Ba3Lu4O9 (space group R3)
functional: r2SCAN+rVV10
average volume per atom: 16.0 Å^3/atom
experiment: volume = 16.24 Å³/atom (diffraction)

chalcopyrite SnMgSb<sub>2</sub>
functional: HSEsol
average volume per atom: 33.7 Å^3/atom

Zn<sub>7</sub>Cd<sub>8</sub>MoSi<sub>16</sub>P<sub>32</sub> (space group I-4, no. 82)
functional: r²SCAN
average volume per atom: 20.1 Å^3/atom

YbSn (space group P4/mmm)
functional: r²SCAN
average volume per atom: 26.4 Å^3/atom
experiment: volume = 27.06 Å³/atom (diffraction)

Fe13Ir3 (space group Pm-3m)
functional: r²SCAN
average volume per atom: 12.4 Å^3/atom

PdCuBiS<sub>3</sub> (space group P2<sub>1</sub>2<sub>1</sub>2<sub>1</sub>, no. 19)
functional: r2SCAN+rVV10
average volume per atom: 20.0 Å^3/atom

PdCa (space group Pm-3m, no. 221)
functional: BEEF-vdW
average volume per atom: 22.8 Å^3/atom

BaSr<sub>7</sub>Zr<sub>8</sub>B<sub>16</sub>O<sub>48</sub> (space group R-3, no. 148)
functional: r2SCAN0
average volume per atom: 12.2 Å^3/atom

BeZr<sub>16</sub>BC<sub>8</sub>O<sub>6</sub> (space group P2/m, no. 10), spin-paired calculation
functional: r²SCAN
average volume per atom: 12.9 Å^3/atom

Pd2AgH2 (space group I4/mmm)
functional: r²SCAN
average volume per atom: 10.8 Å^3/atom

La2RhGe3 (space group P6/mmm)
functional: r²SCAN
average volume per atom: 22.9 Å^3/atom

V<sub>2</sub>TiC (space group Cmcm, no. 63)
functional: r²SCAN
average volume per atom: 11.4 Å^3/atom